Calculated properties

Crystal, Symmetry, System, Functional, Result
KBiO₃, R3̄, -, HSE, total magnetic moment per atom 0.00 Bohr magnetons per atom
HfPt₅Al₂, I4/mmm, (114) surface, r²SCAN, specific surface energy 1.61 J m-2
TiTa₃Si₂, Cmmm, (113) surface, GGA-PBEsol, specific surface energy 2.70 J m-2
FeO(ClO₄), C2/c, -, r²SCAN+U+rVV10, "calculated smallest direct band-gap energy Eg,dir 2.35 eV"
Mo₃GaSi₅, P2, (010) surface, r²SCAN, H adsorption energy (r2SCAN) -0.27 eV
ReBr₄, C2/m, -, r²SCAN+rVV10, atomic volume 26.7 Å^3/atom
Hf₇Sn₂N₆, P6̄m2, -, r²SCAN, crystallographic density Dx 12.52 g/cm^3; decomposition energy (negative if stable) 66 meV/atom; cohesive energy 6.84 eV atom⁻¹; electronic DOS g(EF) 0.25 per eV per atom
Sc₂B₃C, Cmcm, -, r²SCAN, E_f -0.74 eV atom⁻¹
Be₂Sc₂Al₄O₁₁, C2/c, -, r²SCAN, "calculated smallest direct band-gap energy Eg,dir 4.99 eV"
ScAuGe, F4̄3m, -, HSE, calculated electronic band gap 0.50 eV
Ba₈O₇(O₂), P4/mbm, -, r²SCAN, total magnetic moment per atom 0.00 Bohr magnetons per atom
La₇Mn₅Os₄O₂₄, P1, -, r²SCAN, atomic volume 12.6 Å^3/atom
Ti₃Co₂Au₂, I4/mmm, (001) surface, r²SCAN, work function 4.68 eV
Ca₂CdZnAs₂S, R3m, -, r²SCAN+rVV10, modulus of elasticity in shear 36 GPa; Young's modulus 91 GPa
SnGeO4, I41md, -, "the study of doping limits (r²SCAN, against HSE06's band edges)", "E_pin(p-type) − E_VBM 0.90 eV; upper limit of the Fermi level under n-type doping, measured down from the CBM -1.73 eV"
HfZrBeGe₃Se, Cmcm, -, r²SCAN, crystallographic density Dx 7.77 g/cm^3; decomposition energy (negative if stable) 284 meV/atom; cohesive energy 4.76 eV atom⁻¹; electronic DOS g(EF) 0.23 per eV per atom
Cs₆Rb₈Si₄Te₃F₂₄, R3̄m, -, r²SCAN, total magnetic moment per atom 0.00 Bohr magnetons per atom
Ga2Al7, P4/mmm, -, r²SCAN, total magnetic moment per atom 0.00 Bohr magnetons per atom
In16Sn15TeO56, R-3m, -, r²SCAN, crystallographic density Dx 7.11 g/cm^3; decomposition energy (negative if stable) 105 meV/atom; cohesive energy 4.56 eV atom⁻¹; electronic DOS g(EF) 0.03 per eV per atom
TaMnCoAl, F4̄3m, -, r²SCAN, total magnetic moment per atom 0.00 Bohr magnetons per atom
Ba₂ZnTeO₆, Fm3̄m, -, r²SCAN, crystallographic density Dx 6.92 g/cm^3; decomposition energy (negative if stable) -42 meV/atom; cohesive energy 4.69 eV atom⁻¹
Sr₁₀V₆O₂₅, P6̄, -, HSE, "calculated smallest direct band-gap energy Eg,dir 3.52 eV; calculated fundamental gap including spin–orbit effects 3.52 eV"
Y₄Si₂O₇S₃, I4₁/amd, -, "PBEsol ΔSCF, scaled to measurement", est. first 4f-to-5d transition energy of Ce(III) in absorption 3.59 eV
In₃AsSe₃, Pmm2, (110) surface, r²SCAN+rVV10, specific surface energy 0.59 J m-2